Relaxed structures from a DFT study of W on C's site in Si2CN4 (Aea2)

They can include metastable forms and reference structures, such as a clean host or a free molecule. Learned potentials proposed many of the starting structures, and made any amorphous part.

A periodic cell (C11N48Si24W, charge -2), relaxed in HSE06 with forces of up to 0.35 eV/Å left:
84
Lattice="10.9346 0 0 5.4673 -6.963 -7.2743 5.4673 6.963 -7.2743" pbc="T T T"
W 20.612 -0.044 -14.419
C 16.385 0.025 -14.339
C 19.491 -0.026 -12.508
N 19.253 -1.192 -11.962
N 19.072 1.101 -12.001
N 13.861 -1.141 -11.864
C 13.724 0.052 -11.866
N 13.611 1.251 -11.808
Si 13.144 -4.287 -9.705
Si 7.687 -4.129 -9.699
Si 15.859 -2.853 -9.693
Si 10.427 -2.81 -9.713
Si 16.98 2.744 -9.715
Si 11.484 2.855 -9.705
Si 8.725 4.135 -9.713
Si 14.269 4.277 -9.601
C 16.422 -0.053 -9.457
C 10.96 0.021 -9.488
N 11.173 1.203 -9.475
N 10.763 -1.162 -9.439
N 16.082 -1.202 -9.43
N 16.736 1.1 -9.412
N 11.639 -3.775 -8.951
N 17.132 -3.727 -8.934
N 14.379 -3.303 -8.941
N 8.924 -3.197 -8.933
N 7.534 3.168 -8.939
N 12.971 3.298 -8.949
N 15.738 3.64 -8.95
N 10.238 3.781 -8.945
Si 5.962 -4.099 -7.255
Si 11.472 -4.123 -7.277
Si 8.738 -2.836 -7.262
Si 14.191 -2.84 -7.295
Si 7.724 2.782 -7.272
Si 13.126 2.81 -7.299
Si 15.926 3.988 -7.262
Si 10.404 4.164 -7.274
C 13.549 -0.039 -7.181
N 13.345 1.138 -7.199
N 13.721 -1.222 -7.135
C 8.301 -0.01 -7.071
N 8.28 1.189 -7.078
N 10.77 5.798 -7.059
N 11.053 -5.749 -7.029
N 5.288 -5.616 -7.032
N 8.337 -1.208 -7.015
N 5.378 5.562 -6.875
N 7.514 -3.79 -6.502
N 12.981 -3.787 -6.535
N 10.251 -3.169 -6.494
N 15.732 -3.022 -6.522
N 6.197 2.974 -6.525
N 11.628 3.208 -6.521
N 14.41 3.579 -6.507
N 8.89 3.814 -6.516
Si 13.195 -4.288 -4.878
Si 14.215 4.182 -4.887
Si 7.703 -4.087 -4.809
Si 4.92 -2.79 -4.829
Si 10.449 -2.817 -4.811
Si 6.01 2.79 -4.83
Si 11.488 2.838 -4.845
Si 8.723 4.165 -4.835
N 10.905 -1.198 -4.568
C 11 -0.001 -4.616
N 11.112 1.193 -4.626
C 5.44 -0.001 -4.503
N 5.572 1.185 -4.527
N 5.278 -1.188 -4.427
N 11.646 -3.856 -4.115
N 6.165 -3.759 -4.105
N 3.416 -3.209 -4.101
N 8.892 -3.042 -4.053
N 7.519 3.187 -4.093
N 13 3.173 -4.098
N 4.797 3.779 -4.101
N 10.246 3.78 -4.101
N 7.88 0.998 -2.422
N 2.889 -1.19 -2.191
C 2.714 -0.003 -2.192
N 2.543 1.185 -2.153
N 8.776 -1.086 -1.594
C 8.492 0.233 -1.588

A periodic cell (C11N48Si24W, charge -3, net moment 1 μB), relaxed in HSE06 with forces of up to 0.25 eV/Å left:
84
Lattice="10.9346 0 0 5.4673 -6.963 -7.2743 5.4673 6.963 -7.2743" pbc="T T T"
W 12.163 -0.05 -14.308
C 16.422 -0.032 -14.325
C 13.371 0.008 -12.516
N 19.313 -1.19 -11.894
N 13.788 -1.096 -11.919
C 19.155 0.001 -11.902
N 13.561 1.187 -11.934
N 18.987 1.19 -11.853
Si 7.666 -4.226 -9.654
Si 13.143 -4.158 -9.716
Si 10.409 -2.845 -9.714
Si 15.834 -2.79 -9.721
Si 11.431 2.815 -9.722
Si 16.94 2.809 -9.706
Si 14.187 4.108 -9.699
Si 8.689 4.301 -9.645
N 10.82 -1.212 -9.5
C 10.963 -0.021 -9.511
C 16.367 0.009 -9.487
N 11.092 1.169 -9.454
N 16.681 1.161 -9.479
N 16.081 -1.148 -9.419
N 17.094 -3.651 -8.963
N 8.901 -3.161 -8.967
N 7.487 3.206 -8.95
N 10.217 3.757 -8.952
N 11.63 -3.806 -8.944
N 14.344 -3.207 -8.938
N 12.933 3.194 -8.942
N 15.663 3.661 -8.941
Si 11.473 -4.176 -7.268
Si 5.976 -4.019 -7.282
Si 8.755 -2.807 -7.295
Si 14.168 -2.809 -7.276
Si 7.672 2.803 -7.292
Si 13.102 2.824 -7.272
Si 15.912 4.006 -7.258
Si 10.365 4.127 -7.287
N 13.645 -1.204 -7.085
N 8.544 -1.149 -7.051
C 8.37 0.031 -7.114
C 13.568 -0.009 -7.09
N 8.234 1.217 -7.13
N 11.141 -5.81 -7.018
N 5.585 -5.605 -7.014
N 13.474 1.185 -7.047
N 5.646 5.485 -7.015
N 10.82 5.743 -7.033
N 12.983 -3.805 -6.511
N 7.481 -3.612 -6.52
N 10.251 -3.218 -6.522
N 15.687 -3.022 -6.52
N 6.119 2.89 -6.525
N 11.592 3.168 -6.514
N 14.351 3.74 -6.518
N 8.856 3.793 -6.536
Si 7.664 -4.204 -4.886
Si 8.668 4.289 -4.869
Si 13.149 -4.13 -4.823
Si 4.911 -2.795 -4.824
Si 10.379 -2.831 -4.847
Si 6.014 2.76 -4.821
Si 11.434 2.841 -4.825
Si 14.189 4.116 -4.845
N 10.773 -1.189 -4.631
C 10.918 0.003 -4.623
N 11.049 1.196 -4.588
N 5.331 -1.185 -4.537
C 5.486 -0.004 -4.465
N 5.678 1.173 -4.347
N 6.133 -3.779 -4.111
N 11.615 -3.782 -4.104
N 8.864 -3.16 -4.104
N 3.393 -3.131 -4.072
N 7.515 3.194 -4.102
N 12.957 3.177 -4.085
N 4.777 3.753 -4.115
N 10.206 3.82 -4.117
C 8.237 -0.019 -2.189
N 8.056 1.167 -2.21
N 8.412 -1.205 -2.133
N 2.976 -1.09 -2.064
N 2.575 1.181 -2.091
C 2.432 -0.009 -1.537

A periodic cell (C11N48Si24W, charge -4), relaxed in HSE06:
84
Lattice="10.9346 0 0 5.4673 -6.963 -7.2743 5.4673 6.963 -7.2743" pbc="T T T"
C 16.404 -0.001 -14.264
N 13.719 -1.22 -11.873
N 19.395 -1.158 -11.934
C 13.569 -0.031 -11.937
C 19.241 0.031 -11.935
N 13.413 1.158 -11.944
N 19.089 1.22 -11.878
Si 13.212 -4.351 -9.669
Si 7.687 -4.129 -9.696
Si 10.47 -2.855 -9.682
Si 15.824 -2.747 -9.728
Si 16.984 2.748 -9.726
Si 11.404 2.854 -9.682
Si 14.186 4.13 -9.696
Si 8.663 4.351 -9.668
N 10.877 -1.201 -9.464
N 15.83 -1.05 -9.531
C 10.938 -0.001 -9.484
C 16.405 0.001 -9.543
N 16.98 1.052 -9.517
N 10.999 1.2 -9.462
N 17.192 -3.396 -8.961
N 15.614 3.398 -8.96
N 11.673 -3.833 -8.923
N 8.957 -3.155 -8.931
N 14.371 -3.236 -8.939
N 7.501 3.24 -8.939
N 12.917 3.156 -8.932
N 10.201 3.832 -8.924
N 16.47 -5.584 -7.465
N 16.339 5.584 -7.464
Si 5.996 -3.998 -7.364
Si 15.877 3.998 -7.362
Si 8.779 -2.799 -7.258
Si 14.188 -2.84 -7.287
Si 7.685 2.841 -7.288
Si 13.095 2.8 -7.258
Si 11.463 -4.138 -7.236
Si 10.411 4.135 -7.236
N 13.713 -1.224 -7.067
C 8.271 0.031 -7.069
C 13.605 -0.03 -7.069
N 8.158 1.224 -7.075
N 8.376 -1.161 -7.036
N 13.502 1.162 -7.043
N 11.053 -5.769 -6.94
N 10.82 5.767 -6.943
N 12.998 -3.809 -6.509
N 7.508 -3.723 -6.527
N 10.287 -3.11 -6.476
N 15.71 -3.082 -6.513
N 6.164 3.081 -6.512
N 11.587 3.108 -6.476
N 14.366 3.724 -6.524
N 8.875 3.808 -6.508
Si 7.65 -4.134 -4.863
Si 14.223 4.135 -4.861
Si 13.161 -4.118 -4.827
Si 4.921 -2.794 -4.828
Si 6.018 2.791 -4.826
Si 8.713 4.118 -4.826
Si 10.427 -2.678 -4.74
Si 11.447 2.674 -4.74
N 5.375 -1.193 -4.563
C 5.471 -0.001 -4.56
N 5.567 1.19 -4.552
N 10.765 -1.164 -4.243
N 11.108 1.157 -4.25
N 6.125 -3.795 -4.097
N 11.629 -3.831 -4.116
N 8.882 -3.237 -4.107
N 3.41 -3.119 -4.074
N 7.529 3.118 -4.075
N 12.991 3.237 -4.106
N 4.814 3.793 -4.097
N 10.245 3.826 -4.117
C 10.939 -0.002 -3.639
N 8.385 -1.246 -2.177
N 2.879 -1.029 -2.217
N 8.072 1.032 -2.219
N 2.551 1.247 -2.179
C 2.099 0.02 -2.074
C 8.845 -0.021 -2.073
W 10.94 -0.001 -1.334

A periodic cell (C11N48Si24W, charge +2), relaxed in DD-RSH-CAM with forces of up to 0.30 eV/Å left:
84
Lattice="10.9346 0 0 5.4673 -6.963 -7.2743 5.4673 6.963 -7.2743" pbc="T T T"
C 16.384 0.028 -14.333
N 19.757 -0.93 -12.593
C 19.283 0.156 -12.151
N 13.845 -1.144 -11.892
N 18.895 1.214 -11.878
C 13.7 0.038 -11.847
N 13.559 1.224 -11.751
Si 7.68 -4.109 -9.709
Si 13.1 -4.059 -9.68
Si 15.87 -2.852 -9.674
Si 10.379 -2.767 -9.673
Si 16.99 2.73 -9.72
Si 11.442 2.865 -9.674
Si 8.706 4.182 -9.66
N 16.781 1.075 -9.592
Si 14.266 4.112 -9.616
N 10.635 -1.108 -9.504
C 16.471 -0.072 -9.514
C 10.91 0.055 -9.47
N 16.18 -1.221 -9.408
N 11.17 1.217 -9.412
N 17.094 -3.818 -8.93
N 11.619 -3.701 -8.907
N 14.374 -3.255 -8.899
N 8.893 -3.199 -8.91
N 7.511 3.175 -8.912
N 12.94 3.322 -8.912
N 15.707 3.537 -8.92
N 10.219 3.808 -8.917
Si 5.912 -4.205 -7.262
Si 7.753 2.71 -7.26
Si 13.105 2.81 -7.279
Si 15.975 3.794 -7.266
Si 10.382 4.178 -7.251
Si 11.427 -4.111 -7.239
Si 8.665 -2.88 -7.236
Si 14.194 -2.797 -7.25
N 11.164 -5.767 -7.07
N 16.06 -5.812 -7.141
N 13.817 -1.171 -7.066
C 8.245 -0.081 -7.058
C 13.637 0.004 -7.12
N 8.253 1.11 -7.117
N 13.455 1.181 -7.141
N 5.629 5.437 -7.137
W 15.275 6.557 -7.117
N 8.246 -1.27 -6.958
N 10.716 5.818 -7.008
N 7.451 -3.895 -6.499
N 12.951 -3.74 -6.497
N 10.187 -3.198 -6.467
N 15.691 -3.175 -6.488
N 6.21 2.883 -6.471
N 11.642 3.256 -6.504
N 14.414 3.685 -6.54
N 8.89 3.757 -6.492
Si 14.28 4.165 -4.91
Si 7.659 -4.137 -4.796
Si 13.099 -4.014 -4.828
Si 4.932 -2.797 -4.825
Si 10.375 -2.732 -4.823
Si 6.017 2.749 -4.77
Si 11.483 2.896 -4.838
Si 8.727 4.179 -4.837
N 5.28 -1.167 -4.59
N 10.733 -1.093 -4.623
C 11.004 0.072 -4.633
N 11.277 1.233 -4.592
C 5.465 0.001 -4.492
N 5.656 1.171 -4.33
N 6.144 -3.758 -4.068
N 11.607 -3.708 -4.074
N 3.422 -3.172 -4.063
N 7.508 3.225 -4.06
N 12.976 3.424 -4.082
N 4.796 3.811 -4.093
N 10.225 3.778 -4.073
N 8.853 -3.059 -4.036
N 2.58 1.212 -2.365
C 2.721 0.03 -2.286
N 7.935 1.151 -2.254
N 2.862 -1.151 -2.183
C 8.344 0.088 -2.033
N 8.855 -1.007 -1.637

A periodic cell (C11N48Si24W, charge +1, net moment 1 μB), relaxed in DD-RSH-CAM with forces of up to 0.10 eV/Å left:
84
Lattice="10.9346 0 0 5.4673 -6.963 -7.2743 5.4673 6.963 -7.2743" pbc="T T T"
C 16.427 -0.023 -14.353
C 13.677 0.019 -11.954
N 13.476 1.192 -12.002
N 13.886 -1.155 -11.879
C 19.118 -0.041 -11.886
N 18.969 1.141 -11.894
N 19.252 -1.227 -11.825
Si 13.143 -4.163 -9.689
Si 10.407 -2.858 -9.681
Si 15.835 -2.812 -9.68
Si 11.477 2.772 -9.699
Si 16.938 2.775 -9.698
Si 8.77 4.04 -9.688
Si 14.192 4.099 -9.698
Si 7.62 -4.166 -9.648
C 10.932 -0.047 -9.496
C 16.452 -0.034 -9.467
N 11.163 1.123 -9.517
N 16.714 1.124 -9.48
N 10.699 -1.216 -9.433
N 16.2 -1.198 -9.408
N 11.637 -3.803 -8.929
N 17.054 -3.782 -8.895
N 8.904 -3.313 -8.913
N 14.353 -3.209 -8.913
N 7.485 3.244 -8.915
N 12.956 3.187 -8.924
N 15.666 3.638 -8.945
N 10.24 3.689 -8.912
N 16.339 5.766 -7.477
Si 11.481 -4.172 -7.258
Si 8.781 -2.786 -7.267
Si 14.147 -2.761 -7.262
Si 13.155 2.836 -7.254
Si 10.426 4.121 -7.253
Si 15.89 4.117 -7.31
Si 5.981 -3.905 -7.164
N 8.509 -1.13 -7.168
Si 7.679 2.838 -7.246
N 13.646 -1.162 -7.103
C 8.26 0.034 -7.127
C 13.595 0.027 -7.071
N 8.019 1.199 -7.055
N 10.782 5.762 -7.106
N 11.124 -5.806 -7.025
N 13.529 1.215 -6.991
N 5.586 -5.522 -6.739
N 12.988 -3.788 -6.502
N 7.508 -3.607 -6.476
N 10.259 -3.213 -6.503
N 15.682 -2.955 -6.489
N 6.178 3.222 -6.494
N 11.649 3.19 -6.477
N 8.914 3.779 -6.498
N 14.382 3.803 -6.505
Si 13.15 -4.189 -4.844
Si 7.665 -4.123 -4.847
Si 10.418 -2.853 -4.833
Si 4.931 -2.754 -4.79
Si 6.009 2.837 -4.833
Si 11.458 2.791 -4.822
Si 14.199 4.124 -4.82
Si 8.738 4.165 -4.83
N 10.772 -1.207 -4.598
C 5.459 0.03 -4.551
C 10.922 -0.026 -4.623
N 5.664 1.199 -4.608
N 11.079 1.158 -4.559
N 5.243 -1.138 -4.431
N 11.648 -3.796 -4.084
N 6.166 -3.74 -4.08
N 3.434 -3.231 -4.073
N 8.912 -3.226 -4.084
N 12.988 3.106 -4.051
N 7.51 3.215 -4.076
N 4.768 3.751 -4.072
N 10.242 3.759 -4.068
N 3.063 -1.176 -2.248
N 8.4 -1.207 -2.227
C 2.661 -0.091 -2.166
C 8.207 -0.031 -2.245
N 8.057 1.156 -2.219
N 2.071 1 -1.968
W 11.292 0.374 -0.809

A periodic cell (C11N48Si24W), relaxed in DD-RSH-CAM:
84
Lattice="10.9346 0 0 5.4673 -6.963 -7.2743 5.4673 6.963 -7.2743" pbc="T T T"
C 16.385 0.016 -14.311
N 19.68 -0.951 -12.615
C 19.245 0.131 -12.161
N 13.849 -1.163 -11.872
C 13.69 0.02 -11.86
N 18.891 1.201 -11.863
N 13.548 1.208 -11.793
Si 13.159 -4.297 -9.669
Si 7.693 -4.094 -9.704
Si 15.862 -2.874 -9.668
Si 10.437 -2.809 -9.673
Si 16.97 2.73 -9.719
Si 11.449 2.853 -9.685
Si 8.709 4.176 -9.665
N 16.805 1.057 -9.611
Si 14.244 4.202 -9.6
N 10.728 -1.151 -9.461
C 16.475 -0.084 -9.53
C 10.932 0.026 -9.478
N 11.12 1.204 -9.462
N 16.168 -1.229 -9.423
N 11.645 -3.781 -8.92
N 17.12 -3.791 -8.922
N 14.38 -3.295 -8.912
N 8.925 -3.197 -8.916
N 7.51 3.179 -8.926
N 12.937 3.281 -8.929
N 15.679 3.504 -8.947
N 10.216 3.788 -8.919
Si 11.455 -4.138 -7.251
Si 14.203 -2.826 -7.278
Si 7.731 2.744 -7.262
Si 13.112 2.795 -7.292
Si 15.962 3.884 -7.309
Si 10.385 4.165 -7.252
Si 5.934 -4.184 -7.243
Si 8.706 -2.866 -7.241
N 13.36 1.139 -7.155
W 15.21 6.717 -7.178
N 13.789 -1.201 -7.102
C 8.265 -0.055 -7.078
C 13.584 -0.03 -7.145
N 8.223 1.134 -7.132
N 5.543 5.471 -7.14
N 11.151 -5.779 -6.985
N 16.165 -5.729 -7
N 8.318 -1.243 -6.992
N 10.702 5.808 -7.028
N 7.485 -3.846 -6.495
N 12.973 -3.765 -6.497
N 10.223 -3.199 -6.476
N 15.712 -3.111 -6.498
N 6.206 2.94 -6.494
N 11.645 3.249 -6.503
N 14.423 3.598 -6.525
N 8.895 3.757 -6.485
Si 14.288 4.162 -4.935
Si 7.675 -4.129 -4.799
Si 13.111 -4.042 -4.831
Si 4.941 -2.786 -4.827
Si 10.376 -2.746 -4.818
Si 6.021 2.769 -4.799
Si 11.496 2.891 -4.835
Si 8.711 4.146 -4.813
N 10.764 -1.106 -4.636
C 11.015 0.062 -4.632
N 11.29 1.224 -4.596
N 5.286 -1.171 -4.521
C 5.432 0.01 -4.508
N 5.548 1.193 -4.45
N 6.15 -3.76 -4.079
N 11.617 -3.719 -4.081
N 3.428 -3.179 -4.066
N 7.514 3.168 -4.054
N 12.985 3.423 -4.078
N 4.805 3.824 -4.094
N 10.231 3.763 -4.073
N 8.86 -3.07 -4.043
C 2.733 0.035 -2.284
N 7.94 0.997 -2.34
N 2.589 1.218 -2.348
N 2.882 -1.147 -2.202
N 8.826 -1.134 -1.589
C 8.571 0.197 -1.583

A periodic cell (C11N48Si24W, charge -2), relaxed in DD-RSH-CAM with forces of up to 0.23 eV/Å left:
84
Lattice="10.9346 0 0 5.4673 -6.963 -7.2743 5.4673 6.963 -7.2743" pbc="T T T"
C 16.39 0.019 -14.356
W 20.617 -0.032 -14.443
C 19.495 -0.022 -12.528
N 19.282 -1.187 -11.988
N 19.067 1.105 -12.044
N 13.879 -1.136 -11.889
C 13.713 0.046 -11.89
N 13.569 1.234 -11.841
Si 13.153 -4.265 -9.685
Si 7.684 -4.128 -9.693
Si 10.425 -2.813 -9.705
Si 15.863 -2.843 -9.685
Si 16.982 2.749 -9.708
Si 11.48 2.848 -9.69
Si 8.724 4.136 -9.699
Si 14.269 4.262 -9.585
N 10.738 -1.155 -9.463
N 16.093 -1.189 -9.463
C 10.951 0.018 -9.504
C 16.432 -0.048 -9.486
N 11.18 1.19 -9.491
N 16.748 1.097 -9.446
N 11.648 -3.753 -8.933
N 17.138 -3.706 -8.921
N 14.386 -3.28 -8.922
N 8.931 -3.218 -8.917
N 7.524 3.187 -8.92
N 12.963 3.295 -8.927
N 15.73 3.616 -8.929
N 10.23 3.764 -8.925
Si 11.477 -4.128 -7.268
Si 8.743 -2.84 -7.252
Si 14.194 -2.826 -7.277
Si 7.717 2.78 -7.26
Si 13.118 2.806 -7.281
Si 10.4 4.163 -7.26
Si 5.957 -4.089 -7.249
C 13.558 -0.03 -7.174
N 13.325 1.135 -7.191
Si 15.916 3.966 -7.248
N 11.091 -5.766 -7.055
N 16.237 -5.617 -7.062
N 13.765 -1.2 -7.131
C 8.298 -0.015 -7.087
N 8.231 1.173 -7.095
N 10.741 5.804 -7.075
N 8.38 -1.203 -7.037
N 5.332 5.547 -6.891
N 7.501 -3.763 -6.489
N 12.972 -3.755 -6.522
N 10.243 -3.203 -6.478
N 15.722 -3.042 -6.502
N 6.202 2.99 -6.502
N 11.63 3.223 -6.503
N 14.406 3.561 -6.492
N 8.897 3.787 -6.496
Si 13.204 -4.283 -4.876
Si 14.217 4.184 -4.88
Si 7.698 -4.089 -4.804
Si 4.921 -2.795 -4.817
Si 10.446 -2.824 -4.804
Si 6.016 2.786 -4.814
Si 11.487 2.836 -4.833
Si 8.725 4.162 -4.823
N 10.855 -1.187 -4.598
C 10.989 -0.001 -4.636
N 11.136 1.182 -4.643
N 5.259 -1.182 -4.461
C 5.449 -0.006 -4.523
N 5.614 1.168 -4.543
N 11.663 -3.832 -4.1
N 6.175 -3.74 -4.08
N 3.428 -3.224 -4.079
N 7.514 3.203 -4.07
N 12.989 3.199 -4.083
N 4.787 3.752 -4.085
N 10.239 3.76 -4.083
N 8.902 -3.075 -4.032
N 7.89 1.026 -2.398
N 2.913 -1.177 -2.211
C 2.713 -0.001 -2.211
N 2.517 1.176 -2.18
N 8.783 -1.081 -1.616
C 8.5 0.234 -1.603

A periodic cell (C11N48Si24W, charge -3, net moment 1 μB), relaxed in DD-RSH-CAM with forces of up to 0.17 eV/Å left:
84
Lattice="10.9346 0 0 5.4673 -6.963 -7.2743 5.4673 6.963 -7.2743" pbc="T T T"
W 12.145 -0.057 -14.33
C 16.42 -0.024 -14.343
C 13.357 0 -12.527
N 13.789 -1.104 -11.954
N 13.526 1.18 -11.959
N 19.333 -1.187 -11.917
C 19.153 -0.007 -11.923
N 18.96 1.172 -11.88
Si 13.151 -4.157 -9.7
Si 10.414 -2.84 -9.7
Si 15.839 -2.786 -9.712
Si 11.433 2.821 -9.71
Si 16.94 2.804 -9.694
Si 14.192 4.104 -9.689
Si 7.666 -4.222 -9.64
Si 8.683 4.29 -9.631
N 10.786 -1.194 -9.514
C 10.957 -0.014 -9.524
C 16.366 0.009 -9.51
N 11.112 1.167 -9.476
N 16.695 1.151 -9.505
N 16.062 -1.136 -9.449
N 11.647 -3.779 -8.924
N 17.111 -3.613 -8.942
N 8.919 -3.186 -8.942
N 14.362 -3.223 -8.918
N 7.479 3.206 -8.928
N 12.928 3.213 -8.923
N 15.655 3.635 -8.924
N 10.211 3.746 -8.932
Si 11.48 -4.172 -7.255
Si 5.99 -3.991 -7.269
Si 8.768 -2.806 -7.28
Si 14.178 -2.806 -7.262
Si 7.674 2.796 -7.277
Si 13.101 2.822 -7.26
Si 10.367 4.134 -7.275
Si 15.913 3.996 -7.248
N 13.684 -1.192 -7.104
N 8.569 -1.145 -7.077
C 8.361 0.022 -7.126
C 13.567 -0.008 -7.107
N 8.186 1.195 -7.137
N 13.433 1.174 -7.072
N 10.788 5.762 -7.052
N 11.164 -5.813 -7.044
N 5.633 -5.579 -7.033
N 5.615 5.486 -7.036
N 12.981 -3.782 -6.493
N 7.486 -3.585 -6.502
N 10.254 -3.231 -6.503
N 15.686 -3.033 -6.498
N 6.137 2.922 -6.501
N 11.605 3.199 -6.495
N 14.363 3.703 -6.498
N 8.871 3.762 -6.521
Si 7.663 -4.205 -4.88
Si 8.669 4.283 -4.864
Si 13.151 -4.135 -4.812
Si 4.909 -2.792 -4.808
Si 10.384 -2.832 -4.834
Si 6.019 2.766 -4.805
Si 11.439 2.842 -4.815
Si 14.193 4.11 -4.835
N 5.292 -1.169 -4.55
N 10.746 -1.179 -4.646
C 10.919 0.003 -4.64
N 11.076 1.185 -4.617
C 5.479 -0.001 -4.485
N 5.698 1.165 -4.383
N 6.145 -3.752 -4.09
N 11.628 -3.763 -4.084
N 8.879 -3.189 -4.087
N 7.51 3.208 -4.078
N 12.954 3.192 -4.065
N 4.772 3.738 -4.092
N 10.2 3.8 -4.1
N 3.405 -3.161 -4.05
N 8.434 -1.197 -2.164
C 8.237 -0.021 -2.206
N 8.032 1.154 -2.222
N 2.959 -1.098 -2.088
N 2.544 1.174 -2.109
C 2.413 -0.019 -1.573

A periodic cell (C11N48Si24W, charge -4), relaxed in DD-RSH-CAM with forces of up to 0.30 eV/Å left:
84
Lattice="10.9346 0 0 5.4673 -6.963 -7.2743 5.4673 6.963 -7.2743" pbc="T T T"
C 16.404 0 -14.29
C 13.586 -0.019 -11.953
C 19.223 0.02 -11.953
N 13.401 1.159 -11.953
N 13.768 -1.197 -11.903
N 19.407 -1.158 -11.948
N 19.04 1.197 -11.907
Si 13.219 -4.329 -9.66
Si 7.69 -4.153 -9.692
Si 10.462 -2.856 -9.672
Si 15.839 -2.763 -9.718
Si 16.97 2.763 -9.716
Si 11.411 2.856 -9.671
Si 14.184 4.153 -9.69
Si 8.655 4.329 -9.66
C 16.405 0 -9.55
N 10.829 -1.19 -9.484
N 15.896 -1.074 -9.537
C 10.938 0 -9.5
N 16.913 1.074 -9.529
N 11.046 1.19 -9.481
N 17.196 -3.43 -8.953
N 15.611 3.429 -8.952
N 11.682 -3.808 -8.908
N 8.963 -3.191 -8.914
N 14.381 -3.226 -8.921
N 7.493 3.227 -8.92
N 12.911 3.191 -8.914
N 10.192 3.809 -8.908
N 16.499 -5.59 -7.481
N 16.311 5.589 -7.479
Si 6.001 -4.003 -7.352
Si 15.873 4.003 -7.351
Si 14.198 -2.831 -7.271
Si 7.675 2.831 -7.271
Si 11.47 -4.136 -7.227
Si 8.781 -2.806 -7.249
Si 13.093 2.806 -7.249
Si 10.405 4.135 -7.226
N 8.413 -1.158 -7.064
N 13.772 -1.203 -7.07
C 8.262 0.022 -7.079
C 13.613 -0.023 -7.08
N 8.101 1.202 -7.074
N 13.462 1.157 -7.069
N 11.091 -5.779 -6.971
N 10.782 5.779 -6.972
N 12.993 -3.779 -6.495
N 7.502 -3.703 -6.51
N 10.283 -3.129 -6.463
N 15.707 -3.111 -6.494
N 6.166 3.11 -6.494
N 11.592 3.128 -6.461
N 14.372 3.702 -6.508
N 8.882 3.779 -6.494
Si 7.658 -4.128 -4.854
Si 14.217 4.129 -4.853
Si 13.157 -4.124 -4.821
Si 4.919 -2.797 -4.818
Si 6.022 2.795 -4.817
Si 8.717 4.125 -4.821
Si 10.426 -2.678 -4.731
Si 11.449 2.675 -4.73
N 5.323 -1.18 -4.591
C 5.47 -0.001 -4.584
N 5.618 1.178 -4.583
N 10.753 -1.156 -4.264
N 11.12 1.152 -4.266
N 6.141 -3.768 -4.079
N 11.642 -3.806 -4.098
N 3.424 -3.161 -4.054
N 8.888 -3.243 -4.089
N 7.517 3.161 -4.055
N 12.985 3.245 -4.09
N 4.8 3.768 -4.08
N 10.233 3.804 -4.1
C 10.938 -0.002 -3.663
N 8.396 -1.219 -2.2
N 2.857 -1.055 -2.225
N 8.085 1.056 -2.227
N 2.544 1.219 -2.202
C 2.095 -0.002 -2.083
C 8.846 0.002 -2.082
W 10.939 -0.003 -1.332

A periodic cell (C11N48Si24W, charge -1, net moment 1 μB), relaxed in HSE06 with forces of up to 0.31 eV/Å left:
84
Lattice="10.9346 0 0 5.4673 -6.963 -7.2743 5.4673 6.963 -7.2743" pbc="T T T"
C 16.46 -0.012 -14.352
W 11.468 0.092 -13.219
C 13.326 -0.195 -12.354
N 12.992 1.071 -12.035
N 19.263 -1.243 -11.862
C 19.111 -0.053 -11.882
N 14.178 -1.004 -11.846
N 18.957 1.138 -11.843
Si 7.714 -4.114 -9.703
Si 13.204 -4.124 -9.738
Si 10.467 -2.821 -9.732
Si 15.909 -2.768 -9.724
Si 16.948 2.845 -9.688
Si 11.463 2.85 -9.719
Si 14.211 4.121 -9.711
Si 8.737 4.166 -9.71
N 10.854 -1.174 -9.566
C 10.959 0.022 -9.536
C 16.389 0.043 -9.463
N 11.059 1.216 -9.476
N 16.215 -1.138 -9.423
N 16.575 1.226 -9.43
N 11.691 -3.77 -8.961
N 17.179 -3.635 -8.97
N 8.965 -3.169 -8.961
N 14.418 -3.192 -8.952
N 10.247 3.802 -8.955
N 7.528 3.206 -8.949
N 12.974 3.181 -8.95
N 15.724 3.805 -8.935
Si 11.521 -4.162 -7.291
Si 6.058 -4.016 -7.303
Si 8.813 -2.79 -7.285
Si 14.226 -2.835 -7.283
Si 7.718 2.828 -7.279
Si 13.107 2.77 -7.287
Si 10.418 4.15 -7.28
Si 15.877 4.056 -7.224
N 11.107 -5.782 -7.057
N 5.649 -5.612 -7.137
N 8.531 -1.141 -7.073
C 13.576 -0.058 -7.085
C 8.371 0.044 -7.094
N 13.422 1.128 -7.087
N 8.236 1.233 -7.071
N 10.887 5.759 -7.062
N 13.707 -1.247 -7.033
N 6.174 3.015 -6.552
N 5.288 5.578 -6.643
N 13.041 -3.851 -6.531
N 7.563 -3.664 -6.518
N 10.314 -3.191 -6.532
N 15.758 -3.051 -6.537
N 11.604 3.143 -6.527
N 14.347 3.66 -6.521
N 8.895 3.85 -6.541
Si 7.633 -4.199 -4.87
Si 4.935 -2.76 -4.852
Si 6.073 2.82 -4.851
Si 14.219 4.097 -4.871
Si 8.794 4.293 -4.866
Si 13.165 -4.183 -4.846
Si 10.415 -2.864 -4.846
Si 11.473 2.791 -4.842
N 10.706 -1.215 -4.573
C 10.911 -0.032 -4.604
N 11.109 1.151 -4.589
N 5.198 -1.12 -4.541
C 5.505 0.037 -4.535
N 5.81 1.193 -4.464
N 11.661 -3.782 -4.096
N 6.169 -3.68 -4.092
N 8.927 -3.322 -4.09
N 3.437 -3.197 -4.106
N 13.007 3.133 -4.114
N 7.556 3.304 -4.112
N 4.802 3.74 -4.117
N 10.283 3.786 -4.108
N 8.346 -1.198 -2.291
C 8.229 -0.003 -2.296
N 8.092 1.19 -2.277
N 2.895 -1.164 -2.209
C 2.739 0.026 -2.199
N 2.591 1.214 -2.147
